Calculated properties

## beryllium manganese telluride (BeMn$_3$Te$_4$) in P$\bar{4}$m2
DFT-r2SCAN results
remark: not the ground state
highest spin moment of any atom: 4.471 μ_B

## lithium manganese chloride (Li$_2$MnCl$_4$) in I$\bar{4}$2m, (001)-plane biaxial strain: +2.4%
DD-r2SCANH results
highest spin moment of any atom: 4.576 μ_B

## CaMn3SiGe3O12 in R-3, on the lattice of CaCu3SiGe3O12
DFT-r2SCAN results
highest spin moment of any atom: 4.316 μ_B

## americium chloride (AmCl$_2$) in P2$_1$/c
HISS results
highest spin moment of any atom: 6.550 μ_B

## barium vanadium fluoride (BaVF$_6$) in R$\bar{3}$
GAM results
remark: doubtful
highest spin moment of any atom: 1.049 μ_B

## intermetallic FePd$_3$ in Pmmn, ++−− spin pattern
WC results
highest spin moment of any atom: 3.282 μ_B
energy relative to the FM-initialized state: 95.48 meV per Fe atom
experimental value: FePd3 (Cu3Au type, Pm-3m): ordered moment = 2.72 μB (for Fe, ordered state)

## neptunium telluride (NpTe$_2$) in P4/nmm
HISS results
highest spin moment of any atom: 3.872 μ_B

## AgNi$_2$IO$_6$ in R3, under biaxial strain of +2% in the (0001) plane, other dimensions fixed
DFT-r2SCAN results
remark: not the ground state
highest spin moment of any atom: 1.705 μ_B
strain-induced change in total energy: 9.835 meV per atom
mean in-plane stress (negative in compression): 6.551 GPa

## pyrite-type nickel fluoride, ++−− spin pattern
WC results
highest spin moment of any atom: 1.634 μ_B
energy relative to the FM-initialized state: -44.85 meV per Ni atom
experimental value: NiF2 (rutile, P42/mnm): ordered moment = 1.99 μB (powder, for Ni, neutron diffraction)

## Gd$_2$O$_2$Te (gadolinium oxytelluride) in I4/mmm
HISS results
highest spin moment of any atom: 6.856 μ_B

## C$_8$H$_{12}$Cl$_4$N$_4$O$_2$V$_2$ in P$\bar{1}$
HSE06+D3 results
highest spin moment of any atom: 1.049 μ_B

## Cu2ZnVS4 in I-42m, on the lattice of Cu2ZnSnS4
DFT-HSE06 results
highest spin moment of any atom: 1.266 μ_B

## rokühnite (H$_4$FeO$_2$Cl$_2$), +1.5% [001] uniaxial strain
DFT-r2SCAN results
remark: doubtful: the run may have ended in a false, metastable or unconverged electronic or spin state
highest spin moment of any atom: 3.656 μ_B
strain-induced change in total energy: 18.99 meV per atom
stress along the uniaxial loading direction (positive for tension): 1.651 GPa

## PbNiC$_2$O$_6$ in R$\bar{3}$m
B1WC results
highest spin moment of any atom: 1.729 μ_B

## sodium iron tin sulfide (Na$_2$FeSnS$_4$) in Fmm2, constrained to the Ag$_2$FeSnS$_4$ lattice
rSCAN results
highest spin moment of any atom: 3.272 μ_B

## VMoS$_2$Se$_2$ in R3m, under biaxial strain of -2.4% in the (0001) plane, other dimensions fixed
HSE06+D3(BJ) results
highest spin moment of any atom: 1.140 μ_B

## NpTeO$_5$, 2D slab
SOGGA results
highest spin moment of any atom: 1.111 μ_B

## EuFCl in P4/nmm
TASK results
highest spin moment of any atom: 6.625 μ_B

## potassium erbium oxide (KErO$_2$) in R$\bar{3}$m, +1.6% [0001] uniaxial strain
DFT-HSE06 results
highest spin moment of any atom: 2.956 μ_B

## copper cobalt iodide (Cu$_2$CoI$_4$) in Fmm2, (001)-plane biaxial strain: +1.5%
DFT-PBEsol results
highest spin moment of any atom: 2.102 μ_B
median ħω of optical transitions: 1.722 eV
strain-induced change in total energy: 1.154 meV per atom
mean in-plane stress (negative in compression): 0.445 GPa

## rubidium nickel manganese oxide (Rb$_4$NiMn$_2$O$_6$) in C2/m
PBE+U results
highest spin moment of any atom: 3.780 μ_B

## intermetallic Ru$_2$Ir$_9$Co in P4/mmm, (001)-plane biaxial strain: +1.2%
DFT-PBEsol results
remark: doubtful
highest spin moment of any atom: 0.615 μ_B

## CuP2MoSe6 in C2
PBEsol+SOC results
highest spin moment of any atom: 2.126 μ_B
maximum absolute local orbital moment: 0.017 μ_B

## chromium tin sulfide (Cr$_4$SnS$_8$) in F$\bar{4}$3m, ++−− spin pattern
DFT (LDA) results
highest spin moment of any atom: 2.364 μ_B
relative energy (ferromagnetic start = 0): 22.68 meV per Cr atom